When TiSi (titanium monosilicide) [Cmmm] (under uniaxial strain of -1% in the [001] direction) is calculated with PET-OMAD-S (machine-learned potential) (remark: without LO-TO splitting), the highest optical phonon frequency at Γ is 376 1/cm.

When alpha-trimagnesium diantimonide (-2.25% (0001) biaxial strain) is calculated with MACE-MPA-0+D3(BJ) (machine-learned potential) (remark: without LO-TO splitting), the highest optical phonon frequency at Γ is 264 1/cm.

When AlInSc₂N₄ [C2/m] (under uniaxial strain of +2.4% in the [100] direction) is calculated with PET-OMat-S (machine-learned potential) (remark: without LO-TO splitting), the highest optical phonon frequency at Γ is 626 1/cm.

As measured, unstrained ZnS (F-43m) has a highest zone-centre phonon of 278 cm⁻¹ (at 16 K, by Raman scattering). When sphalerite (zinc monosulfide) (-2.4% (001) biaxial strain) is calculated with PBE (remark: without LO-TO splitting), the highest optical phonon frequency at Γ is 274 1/cm.

We ran GFN1-xTB (tight binding) on V₂Ti₃CN₄ [R3̄m] (remark: without LO-TO splitting) and found that its highest optical phonon frequency at Γ is 514 1/cm.

When GaAgY₂ [P4/mmm] (at 6 GPa) is calculated with PBEsol (remark: without LO-TO splitting), the highest optical phonon frequency at Γ is 177 1/cm.

We ran SevenNet-0 (machine-learned potential) on Al₂Ru [I4/mmm] (under uniaxial strain of +1% in the [100] direction) (remark: without LO-TO splitting) and found that its highest optical phonon frequency at Γ is 342 1/cm.

As measured, WSi2 (I4/mmm) has a highest zone-centre phonon of 450 cm⁻¹ (film, Raman scattering). When tetragonal tungsten silicide [I4/mmm] is calculated with PET-MAD-S 1.6 (machine-learned potential) (remark: without LO-TO splitting), the highest optical phonon frequency at Γ is 449 1/cm.

When InAl5P3As3 [Cm] is calculated with GFN1-xTB (tight binding) (remark: without LO-TO splitting), the highest optical phonon frequency at Γ is 416 1/cm.

In the lab, unstrained InSb (zincblende, F-43m) shows a highest zone-centre phonon of 179.6 cm⁻¹ (300 K, polarized micro-Raman). We ran LDA on wurtzite InSb [P63mc] (-1% biaxial strain in the (0001) plane) (remark: without LO-TO splitting) and found that its highest optical phonon frequency at Γ is 189 1/cm.

When GaZnAlO4 [R3m] (on the lattice of ScZnAlO4) is calculated with PET-MAD-S 1.6 (machine-learned potential) (remark: without LO-TO splitting), the highest optical phonon frequency at Γ is 622 1/cm.

We ran PET-MAD-S 1.6 (machine-learned potential) on Zn₂CdO₃ [Imm2] (-1.5% (001) biaxial strain) (remark: without LO-TO splitting) and found that its highest optical phonon frequency at Γ is 548 1/cm.

We ran Stillinger-Weber (force field) on Hg₃CdS₄ [P3m1] (remark: without LO-TO splitting) and found that its highest optical phonon frequency at Γ is 368 1/cm.

We ran LDA on ZnMgTe₂ [P3m1] (remark: doubtful; without LO-TO splitting) and found that its highest optical phonon frequency at Γ is 270 1/cm.

We ran LDA on gamma-phosphorus(V) nitride (remark: without LO-TO splitting) and found that its highest optical phonon frequency at Γ is 1175 1/cm.

Measurements on unstrained CuInS2 (I-42d) find a highest zone-centre phonon of 328 cm⁻¹ (infrared spectroscopy). We ran PBEsol on CuAu-ordered copper indium disulfide (under uniaxial strain of +1% in the [100] direction) (remark: without LO-TO splitting) and found that its highest optical phonon frequency at Γ is 300 1/cm.

In experiments on GaP (F-43m), the highest zone-centre phonon is 364.8 cm⁻¹ (far-infrared ellipsometry). When hexagonal gallium monophosphide is calculated with PBE (remark: without LO-TO splitting), the highest optical phonon frequency at Γ is 354 1/cm.

When Sc4Ir7Co [C2/m] is calculated with PBEsol (remark: without LO-TO splitting), the highest optical phonon frequency at Γ is 285 1/cm.

We ran Stillinger-Weber (force field) on Zn₂SeTe [P3m1] (-0.75% (112̄0) biaxial strain) (remark: without LO-TO splitting) and found that its highest optical phonon frequency at Γ is 317 1/cm.

When PdSi [P213] is calculated with PET-MAD-S 1.6 (machine-learned potential) (remark: without LO-TO splitting), the highest optical phonon frequency at Γ is 270 1/cm.

Experiment gives InN (F-43m) a highest zone-centre phonon of 457 cm⁻¹ (film, Raman scattering). We ran PBEsol on B1 indium mononitride (+1.6% (001) biaxial strain) (remark: without LO-TO splitting) and found that its highest optical phonon frequency at Γ is 331 1/cm.

When a sheet of GeS (+2.4% uniaxial strain in its plane, at right angles to a shortest lattice vector) is calculated with PBEsol (remark: without LO-TO splitting), the highest optical phonon frequency at Γ is 336 1/cm.

We ran PET-OMAD-S (machine-learned potential) on WMoGe2Si2 [Amm2] (remark: without LO-TO splitting) and found that its highest optical phonon frequency at Γ is 360 1/cm.

We ran PBEsol on SnS (stannous sulfide) [Pnma] (remark: without LO-TO splitting) and found that its highest optical phonon frequency at Γ is 276 1/cm.